DFT results

crystal  space group  case  method  remark  result  expt.
Eu-Pt-Al compound EuPtAl2  R-3m  -  MACE-MPA-0 (machine-learned potential)  -  average volume per atom 22.0 Å³/atom  -
TiTaMn4  F-43m  -  SevenNet-0 (machine-learned potential)  -  B0 199 GPa  -
strontium iridium germanide SrIrGe3  I4mm  uniaxial [110] strain of -0.75%  optB88-vdW  -  electronic density of states near the Fermi level (within about 0.2 eV) 0.335 states/eV per atom  -
yttrium aluminum iodide YAlI  P-3m1  -  HSE06+D3(BJ)  doubtful: it includes the strain energy of another functional's geometry  E_f -1.21 eV atom⁻¹  -
C4H14I2CoN2O6  P21/c  -  PBEsol  -  average volume per atom 12.0 Å³/atom  -
strontium lanthanum zinc silicide SrLaZn2Si2  P-3m1  -  SevenNet-l3i5 (machine-learned potential)  without LO-TO splitting  highest-frequency Γ mode without LO–TO splitting 264 cm⁻¹  -
Hf-Zn-In compound Hf4ZnIn3  I4/mmm  -  BEEF-vdW  -  average volume per atom 21.0 Å³/atom  -
RuC4O4  Ibam  -  r2SCAN+rVV10  -  average volume per atom 14.8 Å³/atom  RuC4O4 (P21/c): volume 15.33 Å³/atom (100 K, diffraction)
lanthanum lutetium scandium oxide La3LuSc2O9  P3m1  -1% (0001) biaxial strain  HSE06+BSE  -  refractive index n at 589 nm with electron-hole interaction 2.186  -
silver gallium oxide AgGaO2  Pna2_1  ε_biax = +1% in the (100) plane, all other strains zero  r²SCAN  -  calculated smallest direct gap 0.729 eV  unstrained AgGaO2 (β, cristobalite structure, Pna21): band gap 2.18 eV
C2H6Hg  P2_1/c  -  G0W0+BSE  -  electron–hole binding energy of the lowest direct excitonic state 1.106 eV; refractive index n at 589 nm with electron-hole interaction 1.817  -
Cu3PSSe3  Cm  -  PET-OMAD-S (machine-learned potential)  -  B0 78 GPa  -
Pb2Sn2S3Te  Pmm2  -3.6% uniaxial strain along [100]  HSE06  doubtful  calculated E_gap 0.16 eV  -
ordered YCo4Si0.5Ge0.5  Immm  -  PET-OMat-S (machine-learned potential)  -  E_f -0.30 eV atom⁻¹  -
Pd-Cu compound Pd5Cu3  C2/m  -  EAM (force field)  -  energy difference ΔE with respect to the P4/mmm phase 71.06 meV per atom  -
C2MgNiO6  R-3  -  PBEsol  without LO-TO splitting  highest-frequency Γ mode without LO–TO splitting 1436 cm⁻¹  -